Calculated properties

TaVSe5 in I4mm, at 4 GPa; vdW-DF-cx; density of states within about 0.2 eV of the Fermi level 0.619 states/eV per atom
CdGa<sub>2</sub>O<sub>4</sub> spinel, +2% uniaxial strain along [110]; HSE06@PBE (remark: doubtful: the k-points may have missed a band edge, or a crossing of bands); calculated band gap 2.9 eV; vs experiment: unstrained CdGa2O4 (Fd-3m): band gap = 3.5 eV (powder, diffuse reflectance)
Nb1 Si8 W3 in Cmmm, no. 65; GGA-PBE (remark: doubtful: the k-mesh, or the interpolation on it, may be too coarse); density of states within about 0.4 eV of the Fermi level 0.232 states/eV per atom
PtNi2TeO6 in R3; MACE-MPA-0 (machine-learned potential); shear modulus (Hill average) 50.31 GPa; Young's modulus (Hill average) 136.0 GPa; elastic constant C11 230.7 GPa; elastic constant C12 140.8 GPa; elastic constant C13 114.3 GPa; elastic constant C33 193.1 GPa
Se2 Ta1 Te2 W1 in P-6m2, no. 187, -2% uniaxial strain along [1-100]; revTPSS; density of states within about 0.2 eV of the Fermi level 0.558 states/eV per atom
In1 Sb1 Se3, two-dimensional structure; GGA-PBEsol; lowest optical phonon at the zone centre (negative if imaginary) 32.84 cm⁻¹
ordered RuCl1.5Br1.5 in Amm2, #38, (001) plane strained biaxially by +0.8%; rVV10; density of states within about 0.2 eV of the Fermi level 0.758 states/eV per atom; energy relative to the unstrained cell 0.728 meV/atom; mean in-plane stress, positive in tension 0.460 GPa
FeCoNi in I4mm; DFT-LDA; net magnetic moment 1.6 μB/atom; vs experiment: Fe0.333Co0.333Ni0.333 (alloy, Fm-3m): saturation moment per atom = 1.702 μB (5 K, SQUID magnetometry)